Calculated properties

MnFeBr6 (R3) by rev-vdW-DF2 => net moment 0.12 μB per atom
ReWSSe₃ (P3m1, #156), P = 2 GPa by r2SCAN+rVV10 => net moment 0.13 μB per atom
RhNiCl₆ (C2, #5) by DFT (PBE) => net moment 0.13 μB per atom
VHfCu₂O₄ (P4/mmm, #123) by DFT (PBEsol) => net moment 0.29 μB per atom
Al₆Ni₆RuSc₄ (Im3̄m, #229) by DFT (PBE) => net moment 0.00 μB per atom
RuLaBa₂O₆ (R3̄, #148), P = 5 GPa by DFT (PBE) => net moment 0.30 μB per atom
Pd3Fe (P4/mmm) by DFT (r2SCAN) (remark: not the ground state) => net moment 0.00 μB per atom [experimental value: Pd3Fe (Pm-3m): saturation moment per atom 1.09 μB (experimental moment per formula unit)]
Hf2CrN3 (P-3m1) by DFT (PBEsol) (remark: not the ground state) => net moment 0.32 μB per atom